Simulation summary

[SevenNet-0 (machine-learned potential)] rhombohedral magnesium aluminate (MgAl2O4) in R3m: cell volume per atom = 10 Å³/atom [experiment: MgAl2O4 (Fd-3m): volume 9.42 Å³/atom (diffraction)]
[PBEsol] hexagonal CeIr5 in P6/mmm, under an applied pressure of 15 GPa: cell volume per atom = 16 Å³/atom [experiment: CeIr5 (P6/mmm) at ambient pressure: volume 17.43 Å³/atom (diffraction)]
[SevenNet-0 (machine-learned potential)] trigonal Ba3SrRu2O9 in P-3m1: cell volume per atom = 16 Å³/atom
[vdW-DF-cx] monoclinic TaWVP3 in Cm: cell volume per atom = 15 Å³/atom
[PBEsol] monoclinic zirconium dioxide in P21/c, under an applied pressure of 4 GPa: cell volume per atom = 11 Å³/atom [experiment: ZrO2 (P21/c) at ambient pressure: volume 11.70 Å³/atom (diffraction)]
[PBEsol] AlCu in R-3m, -1% biaxial strain in the (0001) plane: cell volume per atom = 13 Å³/atom [experiment: unstrained AlCu (C2/m): volume 14.03 Å³/atom (diffraction)]
[EAM (force field)] orthorhombic ordered W0.5Mo0.5 in Cmme, (001) biaxial strain, ε = -0.8%: cell volume per atom = 16 Å³/atom
[PBEsol] tetragonal LaCo2As2 in I4/mmm: cell volume per atom = 17 Å³/atom [experiment: volume 17.21 Å³/atom (298 K, diffraction)]